Formula  Symmetry  System  Functional  Remark  Result  experiment
BaPtGa  No. 198  -  PET-OMat-S (machine-learned potential)  -  compression modulus 51 GPa  -
PtAuGa2  Pmc21  (110) surface, 9.3 Å film  DFT-r2SCAN  -  N(E) within ~0.2 eV of EF 0.285 states/eV per atom  -
RhCo3 (0001) surface  No. 194  4.1 Å thick film  PBEsol+SOC  -  N(E) within ~0.2 eV of EF 0.898 states/eV per atom; maximum site-projected spin moment 1.838 μ_B; magnitude of the largest atomic orbital magnetic moment 0.092 μ_B  -
TiNiCu2  -  (001) film, about 10 Å thick ({001} on the underlying tetragonal axes)  DFT-PBEsol  -  N(E) within ~0.2 eV of EF 0.697 states/eV per atom  -
ZrSnS2Te2  No. 12  -  vdW-DF-C09  -  N(E) within ~0.4 eV of EF 0.257 states/eV per atom  -
rhombohedral LaFeO3  R-3c  -  DFT-PBEsol  doubtful  atomic volume 11.2 Å³ per atom  LaFeO3 (Pnma): volume = 12.14 Å³/atom (275 K, diffraction)
Co2NiAl3  No. 123  -  DFT-r2SCAN  -  N(E) within ~0.4 eV of EF 0.514 states/eV per atom  -
HfLi2Au2Hg  No. 8  -  BEEF-vdW  -  atomic volume 18.9 Å³ per atom  -
Ti2CuAl3  No. 194  neutral Al-site vacancy (V_Al), 36 atoms per supercell  DFT-PBEsol  -  N(E) within ~0.4 eV of EF 0.857 states/eV per atom; spin polarisation near the Fermi level -7.72 %; net magnetic moment of the simulation cell (spin only) 6.46 μ_B; maximum site-projected spin moment 0.488 μ_B  -
Zr2Ni4ZnAl (10-10) surface  No. 164  14.1 Å thick film  HISS  doubtful: it includes the strain energy of another functional's geometry  surface energy γ 2.41 J/m^2  -
AgAl3 (010) surface  No. 59  6.0 Å thick film  optB88-vdW  doubtful  N(E) within ~0.2 eV of EF 0.490 states/eV per atom  -
Bi12O6GeS11  No. 35  -  DFT-HSE06  -  calculated largest spacing between adjacent energy levels near the Fermi level 0.667 eV  -